When gallium monophosphide is calculated with hybrid DFT (HSE06), the volume is 20 Å³ per atom. In the lab, GaP (F-43m) shows a volume of 20.24 Å³/atom (diffraction).

We ran HSEsol on chalcopyrite copper gallium ditelluride and found that its volume is 27 Å³ per atom.

When hexagonal tungsten tetraboride [P63/mmc] is calculated with r2SCAN0, the isotropic shear modulus is 241 GPa, the isotropic Young's modulus is 578 GPa, the isotropic Poisson's ratio is 0.201, the elastic constant C11 is 604 GPa, the elastic constant C12 is 140 GPa and the elastic constant C13 is 101 GPa.

We ran r2SCAN0 on jamesonite (Pb4FeSb6S14) and found that its spin moment of Fe is 3.56 μB.

We ran RPBE on tetragonal SrC2 [I4/mmm] and found that its lattice constant a is 4.196 Å and its lattice constant c is 6.866 Å. As measured, it has a = 4.11 Å.

When LiMnPO4 [Pnma] is calculated with r2SCAN, with HSE06's ε∞, the static dielectric constant is 9.

When sillenite Bi12TiO20 is calculated with DFT-PBEsol, the computed band gap is 2.3 eV. In experiments on Bi12TiO20 (I23), the band gap is 3.1 eV (sillenite, single crystal).

When tetragonal PtHg2 [P4/mmm] is calculated with r2SCAN+D4, the lattice constant a is 4.741 Å and the lattice constant c is 2.948 Å. As measured, it has a = 4.68, c = 2.91 Å.

When orthorhombic cerium tritelluride [Cmcm] is calculated with r2SCAN, corrected for spin-orbit coupling, the formation energy is -1.2 eV per atom.

When rock-salt strontium monoselenide [Fm-3m] is calculated with DFT-PBE (remark: without LO-TO splitting), the highest zone-center phonon is 127 cm⁻¹. Experimentally, it has a zone-centre TO phonon of 141 cm⁻¹.

We ran G0W0@r2SCAN on cristobalite-type boron orthophosphate (on the r2SCAN structure) and found that its computed band gap is 11.3 eV.

We ran vdW-DF3-opt2 on CsMnBr3 [P63/mmc] and found that its spin moment of Mn is 4.32 μB. When CsMnBr3 (P63/mmc) is measured, the ordered moment is 3.3 μB (for Mn, extrapolated to 0 K, by neutron scattering).

When YAlO3 [Pnma] is calculated with PBE0, the isotropic shear modulus is 126 GPa, the isotropic Young's modulus is 314 GPa, the isotropic Poisson's ratio is 0.251, the elastic constant C11 is 321 GPa, the elastic constant C12 is 140 GPa and the elastic constant C13 is 131 GPa.

When orthorhombic RbY(TeO3)2 [Pnma] (on the r2SCAN structure) is calculated with r2SCAN0, the computed band gap is 5.2 eV.

We ran DFT-PBEsol on monoclinic potassium lead chloride [P21/c] (remark: it relaxed far from the starting structure) and found that its elastic constant C33 is 37.8 GPa, its elastic constant C44 is 12.3 GPa and its elastic constant C66 is 14.6 GPa.

When orthorhombic LaAu [Pnma] is calculated with r2SCAN+D3, the lattice constant a is 7.575 Å, the lattice constant b is 4.840 Å and the lattice constant c is 5.908 Å. In the lab, it shows a = 7.605 Å (single crystal, 295 K, single-crystal X-ray diffraction, on the paper's own axes).

When cubic trieuropium tetrasulfide [I-43d] is calculated with r2SCAN0, the spin moment of Eu is 6.41 μB.

We ran revTPSS on ErCl3 [C2/m] (remark: it relaxed far from the starting structure) and found that its volume is 38 Å³ per atom.

We ran hybrid DFT (HSE06) on cubic beryllium telluride [F-43m] and found that its isotropic shear modulus is 43.7 GPa, its isotropic Young's modulus is 106 GPa, its isotropic Poisson's ratio is 0.208, its elastic constant C11 is 104 GPa, its elastic constant C12 is 38.5 GPa and its elastic constant C13 is 38.5 GPa. Experimentally, BeTe (F-43m) has a C11 of 89 GPa (film, Raman frequencies of folded acoustic phonons).

We ran B3LYP on double perovskite strontium yttrium niobate and found that its lattice constant a is 5.838 Å, its lattice constant b is 5.928 Å, its lattice constant c is 10.130 Å and its cell angle β is 125.00 degrees.

When α-scandium is calculated with HSE06+D3, the magnetic moment is 0.7 μB per atom.

When Zr2InC MAX phase is calculated with revPBE+D3, the lattice constant a is 3.320 Å and the lattice constant c is 14.874 Å. Experiment gives it a = 3.349 Å (powder, X-ray diffraction).

We ran DFT-PBE on UAs2 [P4/nmm] and found that its spin moment of U is 1.46 μB. In experiments on it, the ordered moment is 1.6 μB (for U, 4.2 K).

We ran PBE0 on tetragonal bismuth copper selenium oxide [P4/nmm] and found that its elastic constant C33 is 109 GPa, its elastic constant C44 is 31.1 GPa and its elastic constant C66 is 49.1 GPa.